delafossite YCuO2 in R-3m, Mo_Cu, 1 out of 13
functional: HSE06
theoretical widest gap near the Fermi level: 1.937 eV
theoretical gap between filled and empty levels: 1.937 eV
net spin moment of the cell: 5 μB
experiment: undoped YCuO2 (phase not stated): optical gap = 3.5 eV

WC-type ZrTe, Ag_Zr, 1 out of 18
functional: r²SCAN
substitution energy: 2.88 eV

B4PAs2Sb in Cm, neutral P-on-Sb antisite, 48-atom cell
functional: r²SCAN
mean outward shift of the defect site's first shell of neighbours: -0.204 Å
largest shift of a host atom: 0.208 Å

Cs4RhO4 in C2/m
functional: SCAN
onset of strong absorption (10 per μm): 1.991 eV
reflectance at 589 nm: 22.71 %
refractive index at 589 nm: 2.621
extinction coefficient at 589 nm: 0.674
refractive index at 193 nm: 1.895
extinction coefficient at 193 nm: 0.772

TaRuCo2 in I4/mmm
functional: r²SCAN
elastic constant C13: 189.0 GPa
elastic constant C33: 423.0 GPa
elastic constant C44: 181.1 GPa
Poisson's ratio (Hill average): 0.280
longitudinal speed of sound in a polycrystal: 5.968 km/s
transverse speed of sound in a polycrystal: 3.297 km/s

MgCd4Zn3S8 in P3m1
functional: PET-OMat-S (machine-learned potential)
energy of formation: -0.78 eV per atom

Sr2PbO4-type Cd2SnO4, Pb_Cd, 1 out of 8
functional: LDA
remark: doubtful: it includes the strain energy of another functional's geometry
substitution energy: 0.52 eV

CrPO5, 2D sheet
functional: HSE12s
electron affinity: 5.40 eV

MnIn2SnO6 in R-3, neutral V_In, cell size N_atoms = 30
functional: HSE06
remark: not the ground state
density of states within about 0.4 eV of the Fermi level: 0.000 states/eV per atom
net spin moment of the cell: 12 μB
largest spin moment on one atom: 4.521 μB

W2Mo2Co in Cm
functional: r²SCAN
theoretical band gap: 0.00 eV

AgInBi(100) in Immm, film thickness 4.2 Å
functional: HSE06
density of states within about 0.2 eV of the Fermi level: 0.394 states/eV per atom

Pd5In2Ge in Pbam, Si_In, 1 out of 8
functional: N12
density of states within about 0.4 eV of the Fermi level: 0.372 states/eV per atom

ScAgSn(11-20) in P-6m2, film thickness 9.3 Å
functional: r²SCAN
work function: 4.33 eV

Mg2GeSiN4 in Pmn21, Bi substituting for Si, 1 in 4
functional: HSE06
remark: doubtful
theoretical widest gap near the Fermi level: 1.221 eV

NiCu6(001) in C2/m, film thickness 22.5 Å
functional: PBEsol
density of states within about 0.2 eV of the Fermi level: 0.416 states/eV per atom

La2CoAlO6 in R-3, Zn_Co, 1 out of 4
functional: HSE06
theoretical gap between filled and empty levels: 0.000 eV
net spin moment of the cell: 1 μB
largest spin moment on one atom: 0.057 μB

YScAs2O8 in I-4m2, neutral V_As (site 1 of 2), cell size N_atoms = 36
functional: HLE17
net spin moment of the cell: 4.995 μB
largest spin moment on one atom: 1.000 μB

Zn3Cd3S4Se2 in P1
functional: PET-OMat-S (machine-learned potential)
volume: 24.2 Å³ per atom

Cu2CdSiS4 in I-42m, Tl_Cd, 1 out of 5
functional: HSE06
theoretical widest gap near the Fermi level: 1.192 eV
theoretical gap between filled and empty levels: 0.566 eV
net spin moment of the cell: 1 μB
largest spin moment on one atom: 0.206 μB
experiment: undoped Cu2CdSiS4 (Pmn21): optical gap = 2.52 eV (at an unstated temperature, by diffuse reflectance spectroscopy)

Zn6SeTe5 in Pmm2, Al_Zn (site 1 of 4), 1 out of 12
functional: r²SCAN
lattice constant a: 4.295 Å
lattice constant b: 12.95 Å
lattice constant c: 6.039 Å
mean distance from the doped site to its 4 nearest neighbours: 2.622 Å
change in volume per atom: 1.645 %

Sr2LuNbO6 in P21/c, neutral V_Sr, cell size N_atoms = 40
functional: r2SCAN+D3(BJ)-ATM
net spin moment of the cell: 2 μB
largest spin moment on one atom: 0.223 μB

Y3PdAg2(11-20) in P-3m1, film thickness 10.0 Å
functional: r²SCAN
mean distance to the nearest neighbour: 2.917 Å
distance between the film's outermost nuclei: 7.762 Å
shortest distance between two atoms: 2.814 Å

UPd2Ge2 in I4/mmm
functional: r²SCAN
remark: not the ground state
net moment: 0.53 μB per atom

GdAuCu4 in F-43m
functional: HLE17
density of states within about 0.4 eV of the Fermi level: 1.135 states/eV per atom
spin polarisation near the Fermi level: -67.75 %
largest spin moment on one atom: 6.596 μB

Pb4SnSSe4(100) in I4/m, film thickness 19.1 Å
functional: r²SCAN
ionization potential: 4.64 eV

Cu7Al(11-20) in R-3m, film thickness 5.2 Å
functional: r²SCAN
remark: doubtful: the k-mesh, or the interpolation on it, may be too coarse
density of states within about 0.2 eV of the Fermi level: 0.331 states/eV per atom

Ti4ZnGa11 in P4mm, Hf_Ti (site 2 of 4), doped with 25% hafnium
functional: LDA
density of states within about 0.4 eV of the Fermi level: 0.283 states/eV per atom

Mo3VS4Se4 in Imm2, Fe_Mo (next to 4 S and 2 Se), 1 out of 6
functional: MACE-MPA-0 (machine-learned potential)
remark: doubtful: it includes the strain energy of another functional's geometry
substitution energy: 1.77 eV

ordered Cd0.25Hg0.75Se0.25S0.75 in R3m
functional: AM05
remark: doubtful: it includes the strain energy of another functional's geometry
energy of formation: -0.26 eV per atom

ordered BeZn2Te0.5Se2.5 in Cm
functional: PET-OMAD-S+D3(BJ) (machine-learned potential)
energy of formation: -0.54 eV per atom

Ti2CoCu(110) in P4mm, film thickness 4.3 Å
functional: PBEsol
net moment: 0.00 μB per atom

B-Ta2O5 in C2/c, Ir_Ta, doped with 12.5% iridium
functional: r²SCAN
lattice constant a: 12.83 Å
lattice constant b: 4.844 Å
lattice constant c: 5.500 Å
mean distance from the doped site to its 6 nearest neighbours: 1.959 Å
change in volume per atom: -0.778 %